Computed values

compound, space group, system, functional, remark, result, lab value
VBaRbO₃, Cmce, -, PBE+U, -, maximum site-projected spin moment 1.810 Bohr magnetons, -
PdZnO₂, Pmna, biaxially strained by +2% in the (010) plane, r²SCAN, -, computed band gap 1.22 eV, -
Pb₂Ag₂ZrCa, P-62m, under 2 GPa pressure, PBE, -, lattice parameter a 7.282 Å; c 9.256 Å; D_calc 8.923 g cm⁻³; average nearest-neighbor distance ⟨dNN⟩ 2.935 Å, -
SnTiCa₂O₆, Amm2, -, PBE, -, lowest zone-center optical phonon frequency (negative if imaginary) -35.53 cm^-1; average high-frequency dielectric constant 4.194, -
Sb₃As, R-3m, biaxially strained by -1.5% in the (0001) plane, PET-OMAD-S (machine-learned potential), -, lowest zone-center optical phonon frequency (negative if imaginary) 43.52 cm^-1, -
ZrCl₄ (zirconium chloride), P2/c, biaxially strained by -2.4% in the (001) plane, r2SCAN+rVV10, -, computed band gap 3.92 eV, -
γ-trigermanium tetranitride, Fd-3m, biaxially strained by +1.5% in the (001) plane, PBEsol, -, mean atomic volume 10.1 Å^3/atom, -
Au, Fm-3m, -, LDA, -, density of electronic states g(E) within roughly 0.2 eV on either side of the Fermi level 0.281 states/eV per atom; mean Fermi speed 13.43 10⁵ m/s; VRH shear modulus G 26.53 GPa; modulus of elasticity (Hill average) 76.12 GPa; elastic stiffness constant C11 213.2 GPa; elastic stiffness constant C12 184.1 GPa, "shear modulus 28 GPa (fcc, polycrystal), Young's modulus 79 GPa, C11 201.6 GPa (single crystal, 0 K), C12 162.98 GPa (single crystal, 296.5 K)"
cubic perovskite strontium cobaltate, Pm-3m, "AFM, alternating (001) planes", AM05, -, magnetic moment 0.00 μB/atom, "SrCoO3 (cubic perovskite, Pm-3m): saturation moment per atom 0.5 μB"
CsGeBrI₂, P4/mmm, -, r²SCAN, -, E_f -1.14 eV per atom, -
CsCl-type AuLu, -, -, PBE, -, lattice parameter a 3.537 Å; D_calc 13.96 g cm⁻³; average nearest-neighbor distance ⟨dNN⟩ 3.063 Å, a = 3.495 Å (diffraction)
Pt₃CoSi₄, Pm, [010]–[001] shear strain: +4.5%, PBE, -, density of electronic states g(E) within roughly 0.2 eV on either side of the Fermi level 0.292 states/eV per atom; E_strain 9.543 meV/atom; shearing stress 4.623 GPa, -
tetragonal potassium hexabromostannate(IV), -, -, r²SCAN, -, computed band gap 2.02 eV, -
Hg₃Sb, Pmmm, under 2 GPa pressure, PBEsol, -, mean atomic volume 23.5 Å^3/atom, -
MoCoSi₂, P4/mmm, -, PET-OMat-S (machine-learned potential), -, lowest zone-center optical phonon frequency (negative if imaginary) 91.12 cm^-1, -
PbTiO₃ (lead(II) titanate), Amm2, -, HSE06, -, computed lowest direct band-gap energy E_dir 3.721 eV, -
Mg2ZnO3, P63mc, -, HSE06@PBE, -, computed lowest direct band-gap energy E_dir 4.032 eV, -
Ge₃Sn, P-3m1, -, PBEsol, -, D_calc 5.437 g cm⁻³; average nearest-neighbor distance ⟨dNN⟩ 2.503 Å; lattice parameter a 4.166 Å; c 13.68 Å; ⟨d⟩ from the Sn site to its 4 NNs 2.646 Å, -
NiCo₂Fe, P4/mmm, -, LDA, -, magnetic moment 1.42 μB/atom, -
Ag₂MgSiS₄, Pmn2₁, -, PBE, -, mean atomic volume 22.1 Å^3/atom, -
trigonal Se, P3221, -, r²SCAN, doubtful: it relaxed to a cell whose proportions differ from the given one's by over 8%, B0 14 GPa, "bulk modulus 9.1 GPa (hexagonal, 298 K)"
CoInCa₃O₆, R-3c, -, PBE+U, -, lattice parameter a 9.199 Å; c 10.94 Å, -
RhMo, R-3m, biaxially strained by +2% in the (0001) plane, PET-OMAD-S (machine-learned potential), -, mean atomic volume 14.7 Å^3/atom, -
GaIn₅P₆, P3m1, -, PBE, -, effective mass of electrons 0.07 m₀, -